{"compound": "TiIrSi", "space_group": "No. 62", "method": "r2SCAN", "longest Si bond length in the first coordination shell [Å]": 2.714}
{"compound": "URhSn", "space_group": "No. 189", "method": "HSE06", "remark": "doubtful: it includes the strain energy of another functional's geometry", "E_form [eV/atom]": -1.00}
{"compound": "CoPd3", "space_group": "No. 166", "system": "at 15 GPa", "method": "r2SCAN", "total magnetic moment per atom [μB per atom]": 0.75, "measured": "CoPd3 (phase not stated) at ambient pressure: saturation moment per atom = 0.85 μB (extrapolated to 0 K and infinite field, magnetic induction)"}
{"compound": "TiIrCoCu", "space_group": "No. 47", "method": "MACE-MPA-0 (machine-learned potential)", "E_form [eV/atom]": -0.38}
{"compound": "Sn2CrTe6", "space_group": "C2/m", "method": "r2SCAN+rVV10", "total magnetic moment per atom [μB per atom]": 0.29}
{"compound": "Mg2LaAs2", "space_group": "No. 164", "system": "+1.5% biaxial strain in the (0001) plane", "method": "HSE06", "DOS within ~0.2 eV of EF [states/eV per atom]": 0.295}
{"compound": "Na2ZnSnSe4", "space_group": "I-42m", "system": "at 1 GPa", "method": "evGW0@r2SCAN", "calculated smallest direct gap [eV]": 3.277}
{"compound": "KBrI6", "space_group": "No. 166", "method": "r2SCAN", "remark": "doubtful: it relaxed to a cell whose proportions differ from the given one's by over 8%", "me* [m_e]": 0.28}
{"compound": "Hf2VS2Se4", "space_group": "No. 164", "system": "-1.6% uniaxial strain along [0001]", "method": "rVV10", "DOS within ~0.2 eV of EF [states/eV per atom]": 0.275, "DOS spin polarization near EF [%]": 75.51, "largest on-site spin moment [μB]": 1.278, "elastic strain energy [meV per atom]": 0.806, "applied uniaxial stress (σ > 0 for tension) [GPa]": -0.691}
{"compound": "C16H8N2", "space_group": "No. 2", "system": "at 1 GPa", "method": "rVV10", "atomic volume [Å³/atom]": 9.5, "measured": "C16H8N2 (P-1) at ambient pressure: volume = 10.40 Å³/atom (293 K, diffraction)"}
{"compound": "Rb3CrH6", "space_group": "No. 225", "method": "MACE-MPA-0 (machine-learned potential)", "shear modulus (VRH average) [GPa]": 12.76, "isotropic Young's modulus in the Voigt–Reuss–Hill (VRH) scheme [GPa]": 31.77, "C11 [GPa]": 42.86, "C12 [GPa]": 9.71, "C44 [GPa]": 10.70, "Poisson's ratio (Hill)": 0.245}
{"compound": "SiGe7", "space_group": "P-4m2", "system": "+1.5% uniaxial strain along [001]", "method": "PBEsol", "elastic strain energy [meV per atom]": 1.512, "applied uniaxial stress (σ > 0 for tension) [GPa]": 1.458}
{"compound": "Ta5VRhNi", "space_group": "P1", "system": "P1 order with 50% unlike pairs", "method": "HISS", "DOS within ~0.4 eV of EF [states/eV per atom]": 0.563}
{"compound": "Sr2SnCl8", "space_group": "C2/m", "method": "r2SCAN", "density ρ [g cm⁻³]": 3.077, "average nearest-neighbour interatomic distance [Å]": 2.586, "length of lattice vector a [Å]": 12.12, "lattice parameter b [Å]": 9.350, "length of lattice vector c [Å]": 5.875, "β angle of the conventional unit cell [°]": 110.5}
{"compound": "P", "space_group": "No. 205", "system": "at 3 GPa", "method": "LDA", "remark": "doubtful", "DOS within ~0.4 eV of EF [states/eV per atom]": 0.346}
{"compound": "HfCrRuAl", "space_group": "No. 216", "system": "spins parallel", "method": "WC", "calculated band gap [eV]": 0.00}